Computed values

Compound	Symmetry	Case	Functional	Remark	Result	lab value
LuMn₄B₃O₁₀	Cm	-	DFT-r2SCAN	-	theoretical gap between filled and empty bands at the mesh's k-points, which can be wider than the band gap (0 if under 0.1 eV) 2.62 eV	-
PdAuBi₈	C222	-3% biaxial strain parallel to (100)	DFT-r2SCAN	-	longest distance from Au to its first shell of neighbours 3.037 Å; strain normal to the (100) plane 3.403 %	-
CdZn2S2Se	P3m1	-	DFT-PBEsol	doubtful	static dielectric constant 10	-
GeSi₇	R3	(0001) plane strained biaxially by -1.5%, remaining dimensions unchanged	DFT-PBEsol	-	mean distance to the nearest neighbour 2.345 Å; shortest distance from Si to its first shell of neighbours 2.336 Å; longest distance from Si to its first shell of neighbours 2.400 Å	-
Zn2Br3I	P-6m2	-	DFT (LDA)	-	formation energy -0.8 eV/atom	-
dicalcium germanide	P6₃/mmc	4 GPa	DFT-PBEsol	-	volume 24 Å³/atom	Ca2Ge (P63mc) at ambient pressure: volume = 31.39 Å³/atom (diffraction)
Ti₆ZnSb	P-6m2	7.5 GPa	revTPSS	-	theoretical band gap 0.0 eV	-
Cu₆S₂HCl	C2	-	DFT-PBEsol	-	formation energy -0.1 eV/atom	-
Cd₃Cu₅	Pmm2	-	PBE+D3(BJ)	-	density of states within about 0.2 eV of the Fermi level 0.324 states/eV per atom	-
InGa₂Al₂N₅	R3m	uniaxial [1-100] strain of +3%	DFT-PBEsol	-	mean electron effective mass 0.17 m_e	-
CuAl	P4/mmm	-	PBE+rVV10L	-	theoretical band gap 0.0 eV	CuAl (body-centered orthorhombic): band gap = 0 eV (metallic, no gap)
Ba3HfSn2O9	P4/mmm	-	DFT-PBE	-	theoretical band gap 1.1 eV	-